Computed values

Task: estimate the PBEsol result for SrPb4Se4S (#71) (biaxially strained by -3% in the (100) plane).
Answer: volume 27.2 Å³ per atom

Q: What does rev-vdW-DF2 give for CrFCl2 (#71) (biaxially strained by -1% in the (001) plane) (remark: doubtful)?
A: The mean electron mass is 1.15 electron masses.

Q: What does rev-vdW-DF2 give for Cl (Cmce)?
A: The volume is 25.6 Å³ per atom.
As measured, it has a volume of 27.53 Å³/atom (22 K, diffraction).

Task: estimate the PBEsol result for the lead silicide Pb7Si (#115).
Answer: volume 38.0 Å³ per atom

Task: estimate the MS-B86bl result for Ti2FeRuCo2Al2 (#115).
Answer: energy of formation -0.70 eV per atom

Q: What does PBEsol give for CdZn3O4 (Cm) (remark: without LO-TO splitting)?
A: The top optical phonon is 530 cm⁻¹.

Q: What does HSE06 give for the copper indium aluminum telluride CuIn4AlTe8 (#111)?
A: The computed smallest direct gap is 1.034 eV.

Q: What does PBEsol give for L10 CoPt (#123) (biaxially strained by -1.5% in the (001) plane)?
A: The density of states within about 0.2 eV of the Fermi level is 1.021 states/eV per atom, the mean Fermi velocity is 4.048 10⁵ m/s, the spin polarisation near the Fermi level is -60.97 %, the largest spin moment on one atom is 1.830 μB and the mean in-plane stress, positive in tension is -6.914 GPa.
As measured, CoPt (P4/mmm) has an ordered moment of 1.7 μB (for Co, on a powder).

Task: estimate the LAK result for Ti4AlSiC2 (#187).
Answer: density of states within about 0.2 eV of the Fermi level 0.377 states/eV per atom

Q: What does PBEsol give for the magnesium chromium cobalt boride MgCrCo2B4 (#47)?
A: The elastic Debye temperature is 729.1 K.

Q: What does evGW0@r²SCAN give for X2-Sc2SiO5 (C2/c)?
A: The computed smallest direct gap is 7.631 eV.

Q: What does HSE12 give for Cd2Hg4S3Se3 (#8)?
A: The computed band gap is 0.86 eV.

Task: estimate the LDA result for InScAl2N4 (P3m1) (remark: doubtful: it includes the strain energy of another functional's geometry).
Answer: energy of formation -1.34 eV per atom

Q: What does SevenNet-0 (machine-learned potential) give for MgTaRu2 intermetallic (#123)?
A: The bulk modulus is 112 GPa.

Task: estimate the PBEsol result for Fe10Si (C2/m) (no spin).
Answer: lattice constant a 11.17 Å, lattice constant b 3.860 Å and lattice constant c 6.368 Å

Task: estimate the HSE06 result for Mg3Zn2STe4 (#160).
Answer: computed band gap 1.67 eV

Q: What does r2SCAN give for the indium gallium nitride InGa3N4 (#160) (in the InAl3N4 lattice)?
A: The bulk modulus is 233 GPa.

Task: estimate the LDA result for Sc5Co4Ga intermetallic (#123) (+2.4% [100] uniaxial strain).
Answer: net moment 0.00 μB per atom

Task: estimate the vdW-DF-C09 result for Ta2MoSe2Te4 (#156).
Answer: density of states within about 0.2 eV of the Fermi level 0.719 states/eV per atom

Task: estimate the rev-vdW-DF2 result for Sc3TeS2 (#164) (biaxially strained by -0.75% in the (0001) plane).
Answer: density of states within about 0.4 eV of the Fermi level 0.598 states/eV per atom, energy relative to the unstrained cell 0.963 meV/atom and mean in-plane stress, positive in tension -0.888 GPa

Q: What does PBEsol give for CoPt4 intermetallic (#166) (120° spin-spiral state) (remark: doubtful)?
A: The energy relative to the parallel start is 248.0 meV per Co atom.

Q: What does HSE06 give for Ti3HfC3 (Cmcm)?
A: The volume is 12.0 Å³ per atom.

Task: estimate the LDA result for CoAgSn6 intermetallic (#148).
Answer: density of states within about 0.2 eV of the Fermi level 0.494 states/eV per atom

Task: estimate the SevenNet-0 (machine-learned potential) result for the zirconium niobium oxide ZrNbO4 (#47) (remark: without LO-TO splitting).
Answer: top optical phonon 627 cm⁻¹

Task: estimate the r2SCAN result for the potassium vanadium bromide K2VBr6 (#225) (spins antiparallel between neighbouring (111) planes).
Answer: density of states within about 0.4 eV of the Fermi level 0.379 states/eV per atom and largest spin moment on one atom 1.167 μB

Task: estimate the PBEsol result for Co3Ni intermetallic (#187) (pressure: 4 GPa).
Answer: lattice constant a 2.439 Å, lattice constant c 7.905 Å, density 9.606 g/cm³, mean distance to the nearest neighbour 2.421 Å, shortest distance from Co to its first shell of neighbours 2.416 Å and longest distance from Co to its first shell of neighbours 2.439 Å

Task: estimate the HSE06 result for Nb2GeAs3 (#115).
Answer: computed band gap 0.00 eV

Q: What does r2SCAN give for Fe2In3 (P-3m1)?
A: The density of states within about 0.2 eV of the Fermi level is 0.327 states/eV per atom, the spin polarisation near the Fermi level is -31.64 %, the shear modulus (Hill average) is 28.46 GPa, the Young's modulus (Hill average) is 75.94 GPa, the elastic constant C11 is 114.5 GPa and the elastic constant C12 is 80.81 GPa.

Q: What does LDA give for the yttrium manganese zirconium sulfide Y2MnZrS6 (#146) (ferromagnetic alignment)?
A: The volume is 21.4 Å³ per atom.

Q: What does r2SCAN give for MnFe3Pd3Ni intermetallic (#25) (biaxially strained by +0.8% in the (001) plane)?
A: The spin polarisation near the Fermi level is -56.81 %, the largest spin moment on one atom is 3.902 μB, the energy relative to the unstrained cell is 1.625 meV/atom and the mean in-plane stress, positive in tension is 2.458 GPa.

Q: What does PBEsol give for Co2InAg3Ru4 (Amm2)?
A: The net moment is 0.18 μB per atom.

Q: What does r2SCAN give for CoAsO4 (P2/m) (remark: doubtful: it includes the strain energy of another functional's geometry)?
A: The energy of formation is -1.29 eV per atom.